Computed values

tetragonal NbVBr6 (space group #139) by HISS -> net magnetic moment μ 0.00 μB/atom
orthorhombic Ba2La2Cu2S4TeSe (space group #38) by PET-MAD-S 1.6 (machine-learned potential) (remark: doubtful: the cell and its end members may not have kept one structure) -> E_mix (ref. BaLaCuS2Se and BaLaCuS2Te, both Cmcm) 4.874 meV/atom
hexagonal fluorine (space group #176), at 4 GPa by DFT-LDA -> lowest optical phonon frequency at Γ (imaginary shown as negative) -137.3 1/cm
Y3InO6 (space group R3) by GGA-PBEsol -> Voigt–Reuss–Hill shear modulus 60.09 GPa, VRH-averaged elastic modulus E 159.0 GPa, ω_max(Γ) of the simulation cell 578.4 1/cm, E_mix (ref. In2O3 and Y2O3, both R-3c) 16.33 meV/atom, ν (Hill average) 0.323, longitudinal wave velocity of the polycrystalline aggregate 6.350 km s⁻¹
orthorhombic CsMgAgS2 (space group #67), +3% biaxial strain in the (010) plane by DFT-LDA (remark: doubtful: the result may owe much to the strain of another method's geometry) -> theoretical minimum vertical band gap 2.214 eV
rhombohedral Mg2SeTe (space group #160), -2.4% biaxial strain in the (0001) plane by HSE -> atomic volume 28.9 Å^3/atom
PtNi3O6 (space group R3) by HSE -> heat of formation -0.96 eV atom⁻¹
tetragonal LiZn2GaPb (space group #119) by r²SCAN -> atomic volume 21.2 Å^3/atom
CaMgTl2Br5Cl (space group P1) by GGA-PBEsol (remark: doubtful) -> electron effective mass 0.66 m_0
tetragonal NaBeP (space group #129) by mBEEF -> heat of formation -0.57 eV atom⁻¹
trigonal Ba2SH2 (space group #164) by SCAN+rVV10 -> electron effective mass 0.69 m_0
orthorhombic Y2NiGe (space group #38) by GGA-PBEsol -> atomic volume 21.0 Å^3/atom
monoclinic Ba2CaNbSe6 (space group #12) by DFT-LDA -> density of electronic states g(E) within roughly 0.2 eV on either side of the Fermi level 0.434 states/eV per atom
rhombohedral ZnPbF6 (space group #148), +1% uniaxial strain along [1-100] by GGA-PBEsol -> strain energy 0.113 meV/atom, σ (uniaxial, tension positive) 0.250 GPa
chalcopyrite silver aluminum disulfide, +2% uniaxial strain along [001] by PET-OMAD-S (machine-learned potential) -> strain energy 0.964 meV/atom, σ (uniaxial, tension positive) 0.760 GPa
rhombohedral FeRh2In (space group #166) by mBEEF (remark: not the ground state) -> net magnetic moment μ 0.00 μB/atom
Cu2Ag3 (space group C2/m) by rVV10 (remark: doubtful: it includes the strain energy of another functional's geometry) -> heat of formation 0.11 eV atom⁻¹
wurtzite-stannite MgCu2SiSe4, -1.2% uniaxial strain along [010] by r²SCAN+D3(BJ)-ATM -> atomic volume 21.6 Å^3/atom [experiment: unstrained MgCu2SiSe4 (Pmn21): volume 21.98 Å³/atom (293 K, diffraction)]
trigonal PbRu2O6 (space group #162) by SevenNet-l3i5 (machine-learned potential) -> Voigt–Reuss–Hill shear modulus 29.84 GPa, VRH-averaged elastic modulus E 78.74 GPa, C11 168.7 GPa, C12 92.95 GPa, C13 44.64 GPa, C33 63.80 GPa
tetragonal TiHfCN (space group #99) by r²SCAN -> heat of formation -1.50 eV atom⁻¹
rhombohedral molybdenum(IV) sulfide, +3% uniaxial strain along [11-20] by BEEF-vdW -> theoretical bandgap energy 0.95 eV
In5B2PSb6 (space group R3m) by r²SCAN+D3(BJ)-ATM -> density of electronic states g(E) within roughly 0.4 eV on either side of the Fermi level 0.075 states/eV per atom
tetragonal LaMgPtGe2 (space group #119), on the lattice of SrMgPtGe2 by GGA-PBEsol -> room-temperature resistivity 22.0 μΩ-cm
chalcopyrite zinc tin nitride (space group #122), +2% uniaxial strain along [001] by PET-MAD-S 1.6 (machine-learned potential) -> atomic volume 13.5 Å^3/atom
rhombohedral BaSnS3 (space group #167) by PBEsol+D3 (remark: without LO-TO splitting) -> ω_max(Γ) 341 1/cm
monoclinic ZrWSn2Se6S2 (space group #12) by PET-MAD-S 1.6 (machine-learned potential) -> heat of formation -0.70 eV atom⁻¹
trigonal WMo3S6Te2 (space group #156) by r²SCAN+rVV10 -> atomic volume 19.8 Å^3/atom
CaB2C2 (space group Pnnm) by MACE-MPA-0 (machine-learned potential) -> lowest optical phonon frequency at Γ (imaginary shown as negative) 117.8 1/cm
tetragonal ScRh2PtB (space group #123) by PBEsol+DMFT -> largest persistent d-electron local moment in the paramagnet 0.034 μB, max. d-shell μ_inst 1.186 μB
tetragonal ZrLiAg (space group #129) by DFT-LDA -> atomic volume 17.4 Å^3/atom
cubic PdGaSn (space group #216), on the lattice of PdAlSn by GGA-PBEsol -> lowest optical phonon frequency at Γ (imaginary shown as negative) 139.6 1/cm
tetragonal CdHgSe2 (space group #123) by HSE (remark: doubtful) -> E_mix (ref. CdSe and HgSe, both Fm-3m) 2.526 meV/atom